{"compound": "SnMnNSb", "space_group": "P3m1", "method": "r2SCAN meta-GGA", "remark": "doubtful", "N(E) within ~0.2 eV of EF [states/eV per atom]": 0.269, "spin polarization P close to the Fermi level [%]": -9.95}
{"compound": "Sc5InN6 (scandium indium nitride)", "space_group": "C2/m", "method": "DFT-LDA", "directionally averaged hole effective mass (harmonic mean) [m₀]": 0.472}
{"compound": "ordered Hf0.2Zr0.8O2", "space_group": "I4/m", "system": "+1.5% equibiaxial strain in (001)", "method": "DFT-LDA", "calculated bandgap [eV]": 2.98}
{"compound": "Tl2SbBi", "space_group": "P4/mmm", "system": "-2% axial strain in the [001] direction", "method": "r2SCAN meta-GGA", "N(E) within ~0.2 eV of EF [states/eV per atom]": 0.448, "average vF [10⁵ m/s]": 6.768}
{"compound": "MnFeB2 (manganese iron boride)", "space_group": "Pmc21", "method": "WC", "calculated bandgap [eV]": 0.00}
{"compound": "KAuBr2 (potassium gold bromide)", "space_group": "P-3m1", "system": "using the KTlBr2 cell parameters", "method": "DFT (PBE)", "avg. NN distance rNN [Å]": 3.260, "mean bond length between the Au site and its 6 nearest neighbours [Å]": 3.129}
{"compound": "ordered SrHf0.5Zr0.5O3", "space_group": "I4/m", "method": "DFT (PBEsol)", "remark": "doubtful", "directionally averaged hole effective mass (harmonic mean) [m₀]": 2.467}
{"compound": "ordered HfS1.5Te0.5", "space_group": "P3m1", "method": "PBE+D3(BJ)", "N(E) within ~0.2 eV of EF [states/eV per atom]": 0.207}
{"compound": "4H-silicon carbide", "system": "(0001) biaxial strain, ε∥ = +4.5%, ε⊥ = 0", "method": "DFT (PBE)", "elastic strain energy [meV/atom]": 70.01, "average in-plane stress (tensile positive) [GPa]": 21.55}
{"compound": "orthorhombic zinc silicon nitride", "space_group": "Pna21", "method": "HSE06 hybrid DFT", "calculated direct band gap [eV]": 5.153}
{"compound": "As2Se3 (arsenic selenide)", "system": "free-standing 2D crystal, uniaxial ε = -2.4% along the shortest lattice translation", "method": "DFT-LDA", "ionization energy [eV]": 5.12}
{"compound": "V2Na3SbO6", "space_group": "C2/m", "method": "PBE+U", "net magnetic moment μ [μ_B/atom]": 0.00}
{"compound": "ordered LiTa0.5Nb0.5S3", "space_group": "R3", "system": "-1% equibiaxial strain in (0001)", "method": "HSE06@PBE", "calculated bandgap [eV]": 1.73}
{"compound": "NbZrCN", "space_group": "P4mm", "system": "-3% equibiaxial strain in (001)", "method": "DFT (PBE)", "a [Å]": 3.123, "c lattice constant [Å]": 18.44, "density ρ [g/cm³]": 7.760, "avg. NN distance rNN [Å]": 2.209, "d_min(N–first shell) [Å]": 2.209, "longest N bond length in the first coordination shell [Å]": 2.396}
{"compound": "ordered Cd0.5Zn0.5In2O4", "space_group": "F-43m", "system": "+1% equibiaxial strain in (110)", "method": "DFT (PBEsol)", "density ρ [g/cm³]": 6.782, "avg. NN distance rNN [Å]": 2.128, "d_min(Zn–first shell) [Å]": 2.059, "longest Zn bond length in the first coordination shell [Å]": 2.080, "out-of-plane strain ε⊥ for the (110) orientation [%]": -0.946}
{"compound": "B4SbN3", "space_group": "P-43m", "method": "DFT (PBE)", "N(E) within ~0.2 eV of EF [states/eV per atom]": 0.080}
{"compound": "Y2Sc4InN7 (yttrium scandium indium nitride)", "space_group": "R3m", "method": "PET-MAD-S 1.6 (machine-learned potential)", "lowest q = 0 optical phonon frequency ν_opt (minus sign if imaginary) [cm⁻¹]": 76.60}
{"compound": "ordered Cd0.4Zn0.6S0.8Se0.2", "space_group": "R3m", "system": "using the Mg2Zn3S4Se cell parameters", "method": "DFT (PBEsol)", "CBM effective mass [m₀]": 0.14}
{"compound": "PbCu2P2Cl2", "space_group": "Fmm2", "method": "WC", "remark": "doubtful: it includes the strain energy of another functional's geometry", "formation energy [eV atom⁻¹]": -0.21}
{"compound": "PbMgS2", "space_group": "P3m1", "method": "r2SCAN meta-GGA", "CBM effective mass [m₀]": 0.52}
{"compound": "Mg2PbAsBr3", "space_group": "P4/mmm", "method": "PBE+D3", "N(E) within ~0.2 eV of EF [states/eV per atom]": 0.132}
{"compound": "ordered Ge0.25Si0.75O2", "space_group": "Immm", "system": "under an applied pressure of 4 GPa", "method": "MACE-MPA-0 (machine-learned potential)", "lowest q = 0 optical phonon frequency ν_opt (minus sign if imaginary) [cm⁻¹]": 211.3}
{"compound": "NaHSeO4", "space_group": "P21/c", "method": "DFT (PBE)", "average volume per atom [Å³/atom]": 13.9, "observed": "volume 13.01 Å³/atom (diffraction)"}
{"compound": "Ir-Co-Ni-Al compound IrCo2NiAl4", "space_group": "Pmmm", "system": "(001) biaxial strain, ε∥ = -2.25%, ε⊥ = 0", "method": "DFT (PBEsol)", "avg. NN distance rNN [Å]": 2.434, "d_min(Co–first shell) [Å]": 2.404, "longest Co bond length in the first coordination shell [Å]": 2.448}